DFT results

ordered Ta0.5Nb0.5C (P4/mmm, no. 123); PBE; bulk modulus B: 314 GPa
orthorhombic ZnGeN2 (Pna21); PET-OMAD-S (machine-learned potential); heat of formation: -0.3 eV/atom
WSSe, two-dimensional crystal, strained -2% along both in-plane axes; PBE; calculated energy band gap: 1.7 eV
Nb3MoSe8 (Pmm2, no. 25), biaxially strained by +3% in the (010) plane; r²SCAN (remark: doubtful: the k-mesh, or the interpolation on it, may be too coarse); DOS near E_F (about ±0.4 eV): 0.601 states/eV per atom
ZrSiO4 (F-43m, no. 216); PW91; mean atomic volume: 24 Å³ per atom; vs experiment: ZrSiO4 (I41/amd): volume 10.88 Å³/atom (diffraction)
wurtzite GaAs, +2% biaxial strain in (10-10), no Poisson relaxation; GFN1-xTB (tight binding); total energy per atom referenced to zero strain: 7.749 meV/atom; mean biaxial stress (tension positive): 2.457 GPa
ordered Ga0.2Al0.8Sb (R3m, no. 160); PBEsol; lowest optical phonon frequency at Γ (imaginary shown as negative): 34.13 cm^-1
layered perovskite Sr2MoO4 (I4/mmm), +1.2% uniaxial strain along [110]; PBEsol; mean atomic volume: 14 Å³ per atom
Zn2SiGeAs4 (Pc); LDA; heat of formation: -0.1 eV/atom
NaAg2 (Fd-3m), at 2.5 GPa; WC; mean atomic volume: 19 Å³ per atom; vs experiment: NaAg2 (Fd-3m) at ambient pressure: volume 20.72 Å³/atom (diffraction)
CuSbSe2 (P3m1, no. 156); r²SCAN; DOS near E_F (about ±0.2 eV): 0.468 states/eV per atom; Fermi-surface average of v_F: 4.051 10⁵ m/s
Co (Fm-3m); PBEsol; a: 3.462 angstrom; mass density: 9.433 g/cc; average nearest-neighbor distance: 2.448 angstrom; vs experiment: a = 3.552 Å (β, fcc, 298 K), density 8.8 g/cm³ (fcc, 298 K)
Sn3C2Ge (P3m1); PBEsol; mass density: 6.428 g/cc; average nearest-neighbor distance: 2.262 angstrom; a: 3.733 angstrom; lattice parameter c: 9.691 angstrom; average Sn-site bond length (first coordination sphere): 2.239 angstrom
chalcopyrite CuGaS2 (I-42d); PBEsol; a: 5.283 angstrom; lattice parameter c: 10.48 angstrom; mass density: 4.482 g/cc; average nearest-neighbor distance: 2.276 angstrom; vs experiment: a = 5.356, c = 10.43 Å (chalcopyrite), density 4.35 g/cm³ (chalcopyrite)
ScTaO4 (I-4m2, no. 119), uniaxial [100] strain of +3%; HSE06; calculated energy band gap: 4.1 eV
RuNi2Pb (Fm-3m, no. 225); vdW-DF; mean atomic volume: 15 Å³ per atom
ordered Cs0.5Rb0.5Ga3 (Cm, no. 8); SevenNet-l3i5 (machine-learned potential); Voigt–Reuss–Hill shear modulus: 9.51 GPa; E_Hill: 25.62 GPa; Poisson's ratio (Voigt–Reuss–Hill average): 0.347; v_L (polycrystal): 2.854 km/s; speed of sound (shear waves, polycrystal): 1.380 km/s; Debye temperature (elastic): 154.9 K
ordered HgSe0.5Te0.5 (P-4m2, no. 115), uniaxial [001] strain of -1.5%; PBE; a: 4.603 angstrom; lattice parameter c: 6.341 angstrom; mass density: 7.511 g/cc; average nearest-neighbor distance: 2.770 angstrom; minimum first-shell coordination distance d_min of Hg: 2.744 angstrom; longest Hg bond length in the first coordination shell: 2.847 angstrom
MnNi4 (I4/mmm, no. 139); PBEsol; magnetic moment: 1.1 μB per atom; vs experiment: Ni0.8Mn0.2 (alloy): saturation moment per atom 0.43 μB (96 K, at elevated temperature, not extrapolated to 0 K, magnetization)
HfVWC2 (R3m, no. 160); PBEsol; a: 3.080 angstrom; lattice parameter c: 21.55 angstrom; mass density: 12.30 g/cc; average nearest-neighbor distance: 2.119 angstrom
Er2Mn5Fe6Co6 (R-3m, no. 166); PBE; a: 8.355 angstrom; lattice parameter c: 12.09 angstrom
Ga2S2Te (I4/mmm, no. 139); PBE; mass density: 5.452 g/cc; average nearest-neighbor distance: 2.698 angstrom; a: 4.650 angstrom; lattice parameter c: 9.328 angstrom; average nearest-neighbor distance at the 5-coordinate Ga site: 2.554 angstrom
Ag2PdSn (P4/nmm, no. 129); r²SCAN (remark: doubtful: it includes the strain energy of another functional's geometry); heat of formation: -0.2 eV/atom
vacancy-ordered double perovskite Cs2HfI6, biaxially strained by +2% in the (110) plane; PBEsol; average high-frequency dielectric constant: 4.329; n_∞ (orientational average): 2.081